DFT results

We ran vdW-DF-cx on berndtite (tin disulfide) [P-3m1] (biaxially strained by +2.4% in the (0001) plane) and found that its theoretical band gap is 0.9 eV. In the lab, unstrained SnS2 (hexagonal, P-3m1) shows a band gap of 2.3 eV. We ran PBEsol+D3(BJ) on trigonal Al4Ga2AsPSb4 [P3m1] (biaxially strained by -0.8% in the (0001) plane) (remark: doubtful: the gap is so narrow that the bands may be crossed or inverted) and found that its theoretical band gap is 0.0 eV. When trigonal SnGe3 [P3m1] (shear strain of +1.5% between the [1-100] and [11-20] directions) is calculated with HSEsol (remark: doubtful: the step to a band edge, which was taken from another method's bands, may not hold here), the theoretical band gap is 0.0 eV. We ran DFT-r2SCAN on rhombohedral copper iron selenide [R-3m] (R-3m starting geometry) and found that its theoretical band gap is 0.0 eV. We ran DFT-PBE on orthorhombic GeSiO4 [C2221] (uniaxial [001] strain of +2%) and found that its theoretical band gap is 4.2 eV. We ran GW (G0W0@LDA) on trigonal magnesium silicon nitride [P3m1] and found that its theoretical band gap is 2.9 eV. Measurements on MgSiN2 (wurtzite-type superstructure, orthorhombic, Pna21) find a band gap of 5.6 eV (powder, X-ray absorption and emission spectroscopy). We ran DFT-PBE on tetragonal Nb2CdSe6 [P42/mnm] and found that its theoretical band gap is 0.0 eV. When trigonal InBN2 [P3m1] is calculated with DFT-r2SCAN, the theoretical band gap is 1.2 eV. We ran DFT (LDA) on orthorhombic copper antimony ditelluride [Pmn21] and found that its theoretical band gap is 0.0 eV. When trigonal Mg2CaSb2 [P-3m1] is calculated with HSE06@PBE, the theoretical band gap is 1.3 eV. We ran PBE+D3(BJ) on TiSn3S4Se4 [P3m1] and found that its theoretical band gap is 0.2 eV. When a two-dimensional (2D) nanosheet of MoTa4S10 is calculated with DFT-r2SCAN, the theoretical band gap is 0.0 eV. We ran PBE+D3(BJ) on zinc-blende AlP [F-43m] (+0.8% biaxial strain in the (001) plane) and found that its theoretical band gap is 1.5 eV. When unstrained AlP (F-43m) is measured, the band gap is 2.52 eV (0 K, indirect). We ran WC on tetragonal Zr2SrBaO6 [P4/mmm] and found that its theoretical band gap is 3.2 eV. When trigonal GaIn2As3 [P3m1] (biaxially strained by +1.5% in the (0001) plane) is calculated with DFT-HSE06, the theoretical band gap is 0.4 eV. We ran DFT-PBEsol on monoclinic Ti3NbO8 [C2/m] (-3% (001) biaxial strain, out-of-plane dimension fixed) and found that its theoretical band gap is 0.0 eV.